Simulation summary

crystal & symmetry & case & functional & remark & result & measured \\
\hline
Au2GeSe3 & Cmc2_1, no. 36 & under biaxial strain of -0.75% in the (100) plane & r²SCAN+D3(BJ) & - & lattice constant a 11.92 angstrom; b-axis length 8.172 angstrom; cell parameter along the c axis 6.306 angstrom; density ρ 7.605 g/cc; average nearest-neighbour interatomic distance 2.388 angstrom; shortest Au–neighbor distance in the first coordination shell 2.433 angstrom & - \\
Ti5TaSb2 & P-4m2 & +2% uniaxial strain along [001] & r²SCAN & - & lattice constant a 5.176 angstrom; cell parameter along the c axis 5.351 angstrom; density ρ 7.689 g/cc; average nearest-neighbour interatomic distance 2.663 angstrom; shortest Ti–neighbor distance in the first coordination shell 2.545 angstrom; distance from Ti to its farthest first-shell neighbor 3.370 angstrom & - \\
La2Se2HF & P-6m2, no. 187 & - & HSE06 & - & lattice constant a 4.170 angstrom; cell parameter along the c axis 8.125 angstrom; density ρ 6.185 g/cc; average nearest-neighbour interatomic distance 2.646 angstrom & - \\
C6H3F5O3Se & P-1 & at 1.5 GPa & r²SCAN+D3(BJ) & - & lattice constant a 4.537 angstrom; b-axis length 4.966 angstrom; cell parameter along the c axis 16.79 angstrom; density ρ 2.643 g/cc; average nearest-neighbour interatomic distance 1.278 angstrom; shortest Se–neighbor distance in the first coordination shell 1.657 angstrom & - \\
C2Br4 & P21/c & at 2 GPa & HSE06+D3 & - & lattice constant a 5.447 angstrom; b-axis length 7.989 angstrom; cell parameter along the c axis 7.534 angstrom; density ρ 3.968 g/cc; average nearest-neighbour interatomic distance 1.687 angstrom; average first-shell bond length around the Br site 1.863 angstrom & - \\
BaSnBi2 & Cmcm, no. 63 & - & r²SCAN & - & lattice constant a 4.895 angstrom; b-axis length 12.58 angstrom; cell parameter along the c axis 9.168 angstrom; density ρ 7.930 g/cc; average nearest-neighbour interatomic distance 3.304 angstrom & - \\
In2AlAs2Sb & P-3m1, no. 164 & - & r²SCAN & - & lattice constant a 3.944 angstrom; cell parameter along the c axis 10.25 angstrom; density ρ 6.351 g/cc; average nearest-neighbour interatomic distance 2.791 angstrom; shortest Al–neighbor distance in the first coordination shell 2.680 angstrom; distance from Al to its farthest first-shell neighbor 2.680 angstrom & - \\
anti-CdI2-type dititanium monoxide & P-3m1, no. 164 & - & r²SCAN & - & lattice constant a 2.957 angstrom; cell parameter along the c axis 4.820 angstrom; density ρ 5.082 g/cc; average nearest-neighbour interatomic distance 2.145 angstrom & a = 2.959, c = 4.845 Å (hexagonal), density 5 g/cm³ (hexagonal, X-ray density) \\
TaPtSe3Te & Cm & +1% biaxial strain in the (100) plane & r²SCAN+D3(BJ) & - & lattice constant a 13.90 angstrom; b-axis length 3.678 angstrom; cell parameter along the c axis 6.218 angstrom; density ρ 8.620 g/cc; average nearest-neighbour interatomic distance 2.546 angstrom; shortest Ta–neighbor distance in the first coordination shell 2.447 angstrom & - \\
UNi2Ge2 & I4/mmm, no. 139 & - & PBEsol & - & lattice constant a 4.007 angstrom; cell parameter along the c axis 9.589 angstrom; density ρ 10.80 g/cc; average nearest-neighbour interatomic distance 2.477 angstrom & a = 4.106, c = 9.464 Å (diffraction) \\
GeBi2Te4 & R-3m & -1.2% uniaxial strain along [11-20] & r²SCAN+rVV10 & - & lattice constant a 4.326 angstrom; cell parameter along the c axis 42.27 angstrom; density ρ 7.331 g/cc; average nearest-neighbour interatomic distance 3.017 angstrom; shortest Bi–neighbor distance in the first coordination shell 3.041 angstrom; distance from Bi to its farthest first-shell neighbor 3.257 angstrom & unstrained GeBi2Te4 (trigonal, R-3m): a = 4.322 Å, density 7.512 g/cm³ (calculated from X-ray cell) \\
calcium nickel nitride & P4/mmm, no. 123 & - & r²SCAN & - & lattice constant a 3.566 angstrom; cell parameter along the c axis 3.512 angstrom; density ρ 4.192 g/cc; average nearest-neighbour interatomic distance 2.011 angstrom; shortest Ca–neighbor distance in the first coordination shell 2.522 angstrom; distance from Ca to its farthest first-shell neighbor 2.522 angstrom & - \\
Sr2NbN3 & C2/c, no. 15 & - & HSE06 & - & lattice constant a 6.013 angstrom; b-axis length 11.23 angstrom; cell parameter along the c axis 12.55 angstrom; density ρ 4.864 g/cc; average nearest-neighbour interatomic distance 2.140 angstrom; conventional unit-cell parameter β 92.38 ° & a = 5.986, b = 11.227, c = 12.546 Å (cell quoted from ICSD 51028, on the paper's own axes) \\
Cd3PbS4 & Pm-3m & - & r²SCAN & - & lattice constant a 5.596 angstrom; density ρ 6.374 g/cc; average nearest-neighbour interatomic distance 2.798 angstrom & - \\
WMoC & Pca2_1, no. 29 & - & r²SCAN & - & lattice constant a 6.073 angstrom; b-axis length 4.725 angstrom; cell parameter along the c axis 5.214 angstrom; density ρ 12.95 g/cc; average nearest-neighbour interatomic distance 2.103 angstrom; shortest C–neighbor distance in the first coordination shell 2.103 angstrom & - \\
Cs2SiS3 & C2/m & - & HSE06 & - & lattice constant a 13.94 angstrom; b-axis length 7.224 angstrom; cell parameter along the c axis 10.13 angstrom; density ρ 3.141 g/cc; average nearest-neighbour interatomic distance 2.568 angstrom; conventional unit-cell parameter β 126.1 ° & - \\
InMnVF6 & P312 & -3.6% uniaxial strain along [11-20] & r²SCAN & - & lattice constant a 5.552 angstrom; cell parameter along the c axis 5.777 angstrom; density ρ 3.720 g/cc; average nearest-neighbour interatomic distance 2.050 angstrom; shortest V–neighbor distance in the first coordination shell 1.928 angstrom; distance from V to its farthest first-shell neighbor 1.979 angstrom & - \\
PuPd2Si2 & I4/mmm, no. 139 & under biaxial strain of +1.6% in the (110) plane & PBEsol & - & lattice constant a 4.013 angstrom; cell parameter along the c axis 10.41 angstrom; density ρ 10.17 g/cc; average nearest-neighbour interatomic distance 2.531 angstrom; shortest Si–neighbor distance in the first coordination shell 2.355 angstrom; distance from Si to its farthest first-shell neighbor 2.461 angstrom & - \\
beta-oxygen & - & - & HSE06+D3 & doubtful: the pseudopotential, basis or grid may have caused an error & lattice constant a 3.431 angstrom; cell parameter along the c axis 11.25 angstrom; density ρ 1.390 g/cc & a = 3.307, c = 11.256 Å (β, rhombohedral, 28 K, hexagonal axes), density 1.495 g/cm³ (β, crystallographic) \\
LaCuAg3Si2 & Amm2 & - & PBEsol & - & lattice constant a 4.156 angstrom; b-axis length 4.258 angstrom; cell parameter along the c axis 13.96 angstrom; density ρ 7.826 g/cc; average nearest-neighbour interatomic distance 2.568 angstrom & - \\
Hg8SeTe7 & Pmm2, no. 25 & - & r²SCAN & - & lattice constant a 4.623 angstrom; b-axis length 9.253 angstrom; cell parameter along the c axis 13.03 angstrom; density ρ 7.681 g/cc; average nearest-neighbour interatomic distance 2.807 angstrom; shortest Te–neighbor distance in the first coordination shell 2.826 angstrom & - \\
Sr2Pt6Si & C2/m, no. 12 & +1.5% uniaxial deformation along [100] & r²SCAN & - & lattice constant a 9.984 angstrom; b-axis length 5.673 angstrom; cell parameter along the c axis 6.160 angstrom; density ρ 13.55 g/cc; average nearest-neighbour interatomic distance 2.581 angstrom; shortest Pt–neighbor distance in the first coordination shell 2.447 angstrom & - \\
NbMo3S3Se5 & P3m1, no. 156 & pressure: 1 GPa & r²SCAN+D3(BJ) & - & lattice constant a 3.276 angstrom; cell parameter along the c axis 25.02 angstrom; density ρ 6.224 g/cc; average nearest-neighbour interatomic distance 2.489 angstrom; average distance from the Mo site to its 6 nearest neighbors 2.472 angstrom & - \\
SrCu6F8 & R-3, no. 148 & - & r²SCAN & - & lattice constant a 8.540 angstrom; cell parameter along the c axis 8.838 angstrom; density ρ 5.540 g/cc; average nearest-neighbour interatomic distance 2.006 angstrom; shortest Cu–neighbor distance in the first coordination shell 1.962 angstrom; distance from Cu to its farthest first-shell neighbor 2.159 angstrom & - \\
Ti6IrBi & Pm-3, no. 200 & pressure: 6 GPa & r²SCAN & - & lattice constant a 5.069 angstrom; density ρ 8.779 g/cc; average nearest-neighbour interatomic distance 2.490 angstrom; shortest Ir–neighbor distance in the first coordination shell 2.799 angstrom; distance from Ir to its farthest first-shell neighbor 2.799 angstrom; (V − V0)/V0 -3.802 % & - \\
Ge3Si3C4 & R3m, no. 160 & - & r²SCAN & - & lattice constant a 2.919 angstrom; cell parameter along the c axis 54.00 angstrom; density ρ 4.378 g/cc; average nearest-neighbour interatomic distance 1.978 angstrom & - \\
Cd2SeTe & P-4m2, no. 115 & - & r²SCAN & - & lattice constant a 4.497 angstrom; cell parameter along the c axis 6.327 angstrom; density ρ 5.599 g/cc; average nearest-neighbour interatomic distance 2.719 angstrom; shortest Te–neighbor distance in the first coordination shell 2.815 angstrom; distance from Te to its farthest first-shell neighbor 2.815 angstrom & - \\
Sc6TeO12 & R-3 & - & HSE06 & - & lattice constant a 9.259 angstrom; cell parameter along the c axis 8.737 angstrom; density ρ 4.525 g/cc; average nearest-neighbour interatomic distance 1.993 angstrom & a = 9.245, c = 8.734 Å (rhombohedral, 298 K, powder XRD) \\
LaY2Co4Ga2 & C2/m & - & r²SCAN & - & lattice constant a 10.27 angstrom; b-axis length 4.181 angstrom; cell parameter along the c axis 7.998 angstrom; density ρ 6.810 g/cc; average nearest-neighbour interatomic distance 2.554 angstrom; conventional unit-cell parameter β 100.8 ° & - \\
Nb2TaSiGe5 & C2 & -1.2% biaxial strain in the (001) plane & r²SCAN & - & lattice constant a 4.886 angstrom; b-axis length 8.462 angstrom; cell parameter along the c axis 6.760 angstrom; density ρ 9.006 g/cc; average nearest-neighbour interatomic distance 2.632 angstrom; shortest Nb–neighbor distance in the first coordination shell 2.639 angstrom & - \\
vanadium(IV) telluride & R3m, no. 160 & pressure: 0.5 GPa & rev-vdW-DF2 & - & lattice constant a 3.588 angstrom; cell parameter along the c axis 19.84 angstrom; density ρ 6.893 g/cc; average nearest-neighbour interatomic distance 2.696 angstrom; shortest Te–neighbor distance in the first coordination shell 2.693 angstrom; distance from Te to its farthest first-shell neighbor 2.702 angstrom & - \\
Ti2Bi & I4/mmm, no. 139 & pressure: 4 GPa & r²SCAN & - & lattice constant a 4.047 angstrom; cell parameter along the c axis 14.35 angstrom; density ρ 8.615 g/cc; average nearest-neighbour interatomic distance 2.849 angstrom; shortest Ti–neighbor distance in the first coordination shell 2.843 angstrom; distance from Ti to its farthest first-shell neighbor 3.009 angstrom & - \\